Computed values

Q: What does r2SCAN+rVV10 give for HfSnS$_{3}$ (#11)?
A: The V/N is 24.6 Å3/atom.
As measured, HfSnS3 (Pnma) has a volume of 23.42 Å³/atom (diffraction).

Task: estimate the HSE result for MgBeSc2O5 (Pbam).
Answer: computed E$_{g}$^dir 5.94 eV

Task: estimate the r2SCAN+rVV10 result for CsNi$_{3}$In$_{4}$ (#166).
Answer: V/N 23.0 Å3/atom

Task: estimate the derived from HSE06, and from a hydrogen-like model (on r2SCAN's band mass), and from the study of a defect (r2SCAN, against HSE06's band edges) result for Ga replacing Si (GaSi) in Be$_{5}$Al$_{6}$Si$_{5}$As$_{16}$ (#81).
Answer: formation energy ΔE$_{f}$ of the ionised Ga dopant at the VB maximum -0.35 eV

Q: What does r²SCAN give for W8Ir2PtC7 (P-6m2)?
A: The magnetization M is 0.00 μB per atom.

Q: What does r²SCAN give for the (10$\bar{1}$0) Mo$_{2}$Ga$_{2}$C surface (#194)?
A: The E$_{vac}$ − E$_{F}$ is 4.28 eV.

Q: What does r²SCAN give for HePd7Al12 (P3m1) (no spin)?
A: The V/N is 16.3 Å3/atom.

Task: estimate the r²SCAN result for a neutral Ga vacancy in GaAl3N4 (Cm).
Answer: change in total cell magnetization due to one vacancy 3 Bohr magnetons

Q: What does r²SCAN give for LaCeSn$_{6}$ (#225)?
A: The maximum atomic magnetic moment μ$_{max}$ is 0.97 Bohr magnetons, the magnetization is 0.06 T, the modulus of the electron spin polarization P(E$_{F}$) is 3 % and the E(lowest non-FM order) − E(FM) is 19 meV per magnetic atom.

Task: estimate the a hybrid's calculation of manganese's light (HSE06 ΔSCF on r2SCAN+U's structure, scaled to measurement) result for PbCdBr$_{4}$ (#13).
Answer: photon energy of Mn(II) emission 2.01 eV

Q: What does HSE give for Cs$_{3}$KAu$_{2}$Br$_{2}$ (#123)?
A: The computed E$_{g}$^dir is 1.89 eV and the computed band gap with SOC is 1.06 eV.

Task: estimate the r²SCAN result for BiNbO4 (Pnna).
Answer: V/N 14.0 Å3/atom
Experimentally, it has a volume of 13.83 Å³/atom (diffraction).

Q: What does r2SCAN+rVV10 give for SnS (stannous sulfide) (#40)?
A: The formation energy per atom is -0.50 eV/atom.
Experimentally, SnS (herzenbergite, Pnma) has a formation enthalpy of -0.52 eV/atom.

Q: What does LDA give for palladseite (Pd$_{17}$Se$_{15}$)?
A: The formation energy per atom is -0.34 eV/atom.

Q: What does r²SCAN give for PbHf6Ta2Sb4S24 (P-31m)?
A: The magnetization M is 0.00 μB per atom.

Task: estimate the r²SCAN result for ZrIr (#62).
Answer: magnetization M 0.00 μB per atom

Task: estimate the r2SCAN, with faces that a learned potential relaxed and DFT didn't result for pyrochlore lanthanum stannate.
Answer: formation energy of a 5 nm nanoparticle from MLIP-relaxed slabs (no DFT relaxation) -2.651 eV/atom

Task: estimate the GGA-PBEsol result for Ca$_{10}$LaPd$_{10}$F$_{63}$ (#143).
Answer: formation energy per atom -2.38 eV/atom

Q: What does r²SCAN give for RbMgAlP$_{2}$ (#13)?
A: The magnetization M is 0.00 μB per atom.

Q: What does r²SCAN give for NaLi$_{6}$CaCo$_{10}$Al$_{12}$ (#99)?
A: The V/N is 15.7 Å3/atom.

Task: estimate the r²SCAN result for the (100) In$_{3}$TaTe$_{4}$ surface (#217).
Answer: surface energy per unit area 0.13 J/m^2

Q: What does the study of a defect in HSE06 (with r2SCAN+rVV10's lattice and size correction) give for a H interstitial defect ($\mathrm{H_{i}}$) in Cu$_{3}$Ga$_{3}$Te$_{4}$Se$_{2}$ (#5)?
A: The E$_{A}$ − E$_{VBM}$ of the defect (HSE06) is 0.74 eV, the HSE06 energy separation between the deepest defect level and the nearest band edge is 0.66 eV, the interstitial H donor level below the CBM (HSE06) is 0.66 eV and the HSE06 ΔE$_{form}$(H_i, q = +1) at the top of the valence band with the chemical potential taken from H$_{2}$ gas is 1.32 eV.

Task: estimate the r²SCAN result for the (110) Al$_{2}$SbP surface (#122).
Answer: surface energy per unit area 0.79 J/m^2

Task: estimate the r²SCAN result for the (100) surface of SnTa4O11 (P2/c).
Answer: IP 6.47 eV

Q: What does r²SCAN give for the (221) surface of NiP (Cmc21) (no spin)?
A: The surface energy per unit area is 1.13 J/m^2.

Task: estimate the r²SCAN result for Gd$_{3}$NTe$_{3}$ (#62).
Answer: mass density 7.23 g/cm³, signed distance to the hull of all other phases (positive above) 31 meV atom⁻¹ and cohesive energy E$_{c}$ 5.08 eV/atom

Task: estimate the r2SCAN+rVV10 result for CsHf$_{12}$In$_{3}$Bi$_{3}$ (#12).
Answer: mass density 11.54 g/cm³, signed distance to the hull of all other phases (positive above) 3 meV atom⁻¹, cohesive energy E$_{c}$ 5.34 eV/atom and density of states at the Fermi energy 0.67 per eV per atom

Task: estimate the r2SCAN+rVV10 result for LiZnSnSbO$_{6}$ (#34).
Answer: shear modulus G 72 GPa and elastic modulus (E) 186 GPa

Task: estimate the HSE result for SrGeTeO$_{6}$ (#149).
Answer: computed band gap E$_{g}$ 5.18 eV

Q: What does RPBE give for vulcanite cupric telluride (#59) (remark: on (001))?
A: The PZC (RPBE) is -0.16 V and the double-layer capacitance (RPBE) is 13.5 μF/cm².

Task: estimate the r2SCAN+rVV10 result for the (01$\bar{1}$2) Ba$_{2}$O surface (#164).
Answer: surface energy per unit area 0.50 J/m^2

Q: What does GGA-PBEsol give for RbTi$_{3}$N$_{4}$ (#166)?
A: The compression modulus is 181 GPa.